Simulation summary

Formula, Symmetry, System, experiment, Method, Remark, Result
MnPd8, "I4/mmm, No. 139", treated as non-magnetic, -, GGA-PBEsol, -, volume 14.1 Å³/atom
CrCdO6I, P-31m, -, -, GGA-PBEsol, -, volume 12.4 Å³/atom
BaOsGeO6, P312, +1.2% shear strain between [1-100] and [11-20], -, MS-B86bl, doubtful: the gap is so narrow that the bands may be crossed or inverted, calculated smallest direct gap 0.233 eV
MgO3Pd, "P63/mmc, No. 194", -, -, MACE-MPA-0 (machine-learned potential), -, bulk modulus 91 GPa
I2Mn, "C2/m, No. 12", same cell size and shape as MnAt2, -, TPSSh, -, net magnetic moment 0.00 μB/atom
Cu4Mg3Sn, "I4/mmm, No. 139", -, -, r²SCAN, -, density of states within about 0.2 eV of the Fermi level 0.240 states/eV per atom
Nb5Ni, "Cmmm, No. 65", uniaxially strained by -1% along [001], unstrained Nb5Ni (Fd-3m): volume 16.44 Å³/atom (diffraction), r²SCAN, -, volume 16.7 Å³/atom
cytosine monohydrate (C4H7N3O2), P21/c, -, -, HSE06+D3, -, lattice constant a 5.973 Å; lattice constant b 8.342 Å; lattice constant c 11.54 Å; density 1.496 g/cm³; mean distance to the nearest neighbour 1.147 Å; β of the conventional cell 94.05 °
CuTlS2, P-4m2, -, CuTlS2 (I-42d): volume 21.87 Å³/atom (diffraction), WC, -, volume 22.3 Å³/atom
Al4CuO8Zn, "F-43m, No. 216", pressurized to 8 GPa, -, mBEEF, -, net magnetic moment 0.07 μB/atom
PtS7Sn3Te, "R3m, No. 160", uniaxially strained by +3% along [0001], -, SCAN, -, mean electron effective mass 0.58 m_e
AgIn6Sb, "P4/mmm, No. 123", -, -, HSE, -, density of states within about 0.2 eV of the Fermi level 0.415 states/eV per atom